## LaCu2Ga (#166)
MACE-MPA-0 (machine-learned potential) results
volume: 20 Å³/atom

## ordered Hf0.5Zr0.5Re2 (#216)
PBEsol results
volume: 17 Å³/atom

## ZrAuAl (#186)
HSE06 results
volume: 19 Å³/atom

## MgTeO4 (#82)
PBEsol results
volume: 22 Å³/atom

## Ag2MnZrSe4 (#42)
HISS results
volume: 27 Å³/atom

## ordered Cd0.4Hg0.4Zn0.2S (#160), -0.75% biaxial strain in the (0001) plane
HSE06 results
volume: 24 Å³/atom

## YNiAs (#194)
PBEsol results
volume: 18 Å³/atom

## BiSbGeO5 (#8), +2.4% uniaxial strain along [001]
CHGNet 0.3.0+D3(BJ) (machine-learned potential) results
volume: 14 Å³/atom

## Heusler HfCu2Al
PBEsol results
volume: 14 Å³/atom

## ZrNbN2 (#12)
r2SCAN results
volume: 11 Å³/atom

## Li2NaTaS4 (#111), +3% biaxial strain in the (001) plane
PBEsol results
volume: 33 Å³/atom

## ScAuTe2 (R-3m)
OFR2 results
volume: 32 Å³/atom

## CrSe (P63/mmc)
MACE-MPA-0 (machine-learned potential) results
volume: 19 Å³/atom
expt.: volume = 17.97 Å³/atom (diffraction)

## TiTe2S (#11)
r²SCAN+D3(BJ) results
volume: 24 Å³/atom

## half-Heusler ZrIrAs
BEEF-vdW results
volume: 20 Å³/atom

## Ba4SnSiSe8 (Pm)
PBEsol results
volume: 31 Å³/atom